{"compound": "PdCoOSe", "space_group": "R3m, no. 160", "method": "WC", "remark": "doubtful: it includes the strain energy of another functional's geometry", "formation enthalpy [eV atom⁻¹]": -0.35}
{"compound": "Sr₂ZrHfO₆", "space_group": "Pmm2, no. 25", "method": "vdW-DF-C09", "remark": "doubtful: it includes the strain energy of another functional's geometry", "formation enthalpy [eV atom⁻¹]": -3.65}
{"compound": "NbSn3S8", "space_group": "P-6m2", "method": "PBE+D3(BJ)", "formation enthalpy [eV atom⁻¹]": -0.46}
{"compound": "Ag₂In₂SeTe₃", "space_group": "Pm, no. 6", "system": "Pm ordering, 58% unlike pairs", "method": "PBE+D3(BJ)", "remark": "doubtful: it includes the strain energy of another functional's geometry", "formation enthalpy [eV atom⁻¹]": -0.19}
{"compound": "Ga₃N₂As", "space_group": "I4̄m2, no. 119", "method": "SevenNet-l3i5 (machine-learned potential)", "remark": "doubtful: it relaxed to a cell whose proportions differ from the given one's by over 8%", "formation enthalpy [eV atom⁻¹]": -0.17}
{"compound": "La₂HgSnO₆", "space_group": "P4/mmm, no. 123", "method": "GGA-PBEsol", "formation enthalpy [eV atom⁻¹]": -1.91}
{"compound": "ordered Ge₀.₉Si₀.₁", "space_group": "I4̄m2, no. 119", "method": "GGA-PBEsol", "formation enthalpy [eV atom⁻¹]": 0.01}
{"compound": "SrAlSn", "space_group": "P63/mmc", "method": "MACE-MPA-0 (machine-learned potential)", "formation enthalpy [eV atom⁻¹]": -0.45}
{"compound": "NbWSe4", "space_group": "P-6m2", "method": "rev-vdW-DF2", "formation enthalpy [eV atom⁻¹]": -0.70}
{"compound": "NbSiC2", "space_group": "P3m1", "method": "GGA-PBE", "formation enthalpy [eV atom⁻¹]": 0.10}
{"compound": "ordered Ge₀.₆₂₅Si₀.₃₇₅", "space_group": "P3m1, no. 156", "method": "r²SCAN", "formation enthalpy [eV atom⁻¹]": 0.02}
{"compound": "VMoS₄", "space_group": "P6̄m2, no. 187", "method": "DFT-LDA", "remark": "doubtful: it includes the strain energy of another functional's geometry", "formation enthalpy [eV atom⁻¹]": -1.07}
{"compound": "α-CdSO4", "space_group": "Pmn21", "method": "SevenNet-0 (machine-learned potential)", "formation enthalpy [eV atom⁻¹]": -1.40, "measured": "formation enthalpy = -933.2 kJ/mol (powder, standard thermochemical table)"}
{"compound": "Na₂Li₂OI₂", "space_group": "I4/mmm, no. 139", "method": "PBEsol+D3", "formation enthalpy [eV atom⁻¹]": -1.64}
{"compound": "Ti₂MoPtSi₄", "space_group": "Pm, no. 6", "method": "GGA-PBE", "remark": "doubtful: it includes the strain energy of another functional's geometry", "formation enthalpy [eV atom⁻¹]": -0.45}
{"compound": "Al₃V₃N₈", "space_group": "P6̄, no. 174", "method": "DFT-LDA", "formation enthalpy [eV atom⁻¹]": -1.12}
{"compound": "WReSe2Te2", "space_group": "P3m1", "method": "GGA-PBEsol", "remark": "doubtful: it includes the strain energy of another functional's geometry", "formation enthalpy [eV atom⁻¹]": -0.09}
{"compound": "Ti₂NbAl₅", "space_group": "Pmm2, no. 25", "method": "PET-OMAD-S (machine-learned potential)", "formation enthalpy [eV atom⁻¹]": -0.39}
{"compound": "RuCo", "space_group": "P3m1, no. 156", "method": "r2SCAN+rVV10", "remark": "doubtful: it includes the strain energy of another functional's geometry", "formation enthalpy [eV atom⁻¹]": 0.19}
{"compound": "Y₃Pd₄", "space_group": "R3̄, no. 148", "method": "r²SCAN", "formation enthalpy [eV atom⁻¹]": -0.95, "measured": "formation enthalpy = -0.9618 eV/atom (powder, direct synthesis calorimetry at 1473 K)"}
{"compound": "Ca₂BiNbO₆", "space_group": "Amm2, no. 38", "method": "GGA-PBEsol", "remark": "doubtful: it includes the strain energy of another functional's geometry", "formation enthalpy [eV atom⁻¹]": -2.47}
{"compound": "MnFeB₂O₆", "space_group": "P1̄, no. 2", "method": "PBE+U", "formation enthalpy [eV atom⁻¹]": -2.33}
{"compound": "ZrW₃Si₈", "space_group": "Amm2, no. 38", "method": "GGA-PBEsol", "remark": "doubtful: it includes the strain energy of another functional's geometry", "formation enthalpy [eV atom⁻¹]": -0.20}
{"compound": "AgLi2N", "space_group": "P4/mmm", "method": "GGA-PBEsol", "formation enthalpy [eV atom⁻¹]": -0.15}